DFT (r2SCAN) run on LuRhAu2 [P4/mmm] finished: near-Fermi-level density of states (DOS, window half-width ≈ 0.2 eV) = 0.135 states/eV per atom
HSE06+D3 run on 2H-GaS finished: lowest optical-branch frequency at the BZ center (negative for an imaginary mode) = 24.42 1/cm
DFT (r2SCAN) run on BaBeSnO4 [Cm] finished: ΔHf = -2.5 eV/atom
MS2 run on RbTaO3 [Cmmm], in the KTaO3 lattice finished: calculated minimum direct band gap = 2.915 eV
DFT (LDA) run on TaRuAs [F-43m] finished: bulk modulus B = 220 GPa
DFT (r2SCAN) run on HfFeIrAl [F-43m] finished: reciprocal of the direction-averaged inverse hole effective mass = 0.263 mₑ
DFT (r2SCAN) run on fluorite ThO2, uniaxial strain ε = -0.75% along [111] finished: lowest optical-branch frequency at the BZ center (negative for an imaginary mode) = 272.4 1/cm, directionally averaged lattice thermal conductivity κL at 300 K = 15.83 W/mK, κL (⊥ c, 300 K) = 15.68 W/mK, lattice thermal conductivity κL along c at 300 K = 16.13 W/mK, orientation-averaged phonon thermal conductivity at 300 K for isotopically pure material = 15.84 W/mK; vs lab value: unstrained ThO2 (Fm-3m): thermal conductivity 14 W/(m K) (300 K), thermal conductivity 10.1 W/(m K) (293 K), thermal conductivity 13 W/(m K) (300 K)
r²SCAN+SOC run on ScHfCu4 [P4/mmm] finished: calculated bandgap energy = 0.0 eV
r²SCAN+D3(BJ) run on C2F6O3 [P-1], pressure: 6 GPa finished: a-axis lattice constant = 4.386 Å, unit cell dimension b = 6.847 Å, unit-cell edge length c = 7.159 Å, ρ_calc = 2.940 g/cm³, ⟨dNN⟩ = 1.340 Å, minimum distance from O to its nearest neighbors = 1.382 Å
DFT (r2SCAN) run on rock-salt CaO, -2% isotropic strain within the (110) plane finished: ρ_calc = 3.445 g/cm³, ⟨dNN⟩ = 2.357 Å, minimum distance from O to its nearest neighbors = 2.357 Å, d_max from O to its first coordination shell = 2.395 Å, strain perpendicular to the (110) plane = 1.204 %; vs lab value: unstrained CaO (Fm-3m): density 3.4 g/cm³ (298 K)
HISS+SOC run on γ′-TaCo3 (remark: without LO-TO splitting) finished: maximum zone-center phonon frequency (no LO-TO splitting) = 328 1/cm
AM05 run on TiTaWRu [P4mm] finished: near-Fermi-level density of states (DOS, window half-width ≈ 0.2 eV) = 0.602 states/eV per atom, ⟨vF⟩ = 4.564 10⁵ m/s
DD-RSH-CAM run on ScI3 [R-3], +3% isotropic strain within the (0001) plane finished: calculated minimum direct band gap = 4.287 eV
DFT (LDA) run on SrMnSn [P4/nmm] finished: maximum site-projected spin moment = 3.990 μ_B
DFT (LDA) run on ordered In0.75Al0.25Sb [Pmm2] finished: ΔHf = -0.1 eV/atom
DFT (r2SCAN) run on MgZrNi2 [P4/mmm] finished: electron-phonon resistivity at 300 K = 18 uOhm cm